Simulation summary

Ba$_2$OSe (R$\bar{3}$m, #166) by r2SCAN meta-GGA => volume per atom 28.1 Å^3/atom
KBBF (BBe$_2$F$_2$KO$_3$) by an optimally tuned hybrid => calculated electronic band gap 10.46 eV [expt.: optical gap 9.7 eV (7 K, lowest)]
Au$_3$NaSe$_2$ (P$\bar{3}$m1, #164) by HSE06 hybrid DFT => calculated electronic band gap 1.57 eV
Na2PtSe2 (Cmc21) by r2SCAN meta-GGA => r2SCAN high-frequency relative permittivity 6.67
Cs$_3$H$_6$In (C2/m, #12) by AFQMC on cohesion (against r2SCAN) => AFQMC correction to the cohesive energy 0.02 eV/atom
Br$_6$FeSbTl (P$\bar{1}$, #2) by r2SCAN+rVV10 (remark: the magnetic order is undecided) => magnetic moment 0.44 Bohr magnetons per atom
BiFePbS$_4$ (Imm2, #44) by r2SCAN meta-GGA => calculated minimum direct energy gap 1.02 eV
TcOCl$_2$·2H$_2$O (C2/m, #12) by r2SCAN+rVV10 => largest site-resolved magnetic moment 0.37 μB, saturation magnetisation μ_0M_s 0.00 T, energy of the lowest non-ferromagnetic order relative to the ferromagnetic state -30 meV per magnetic atom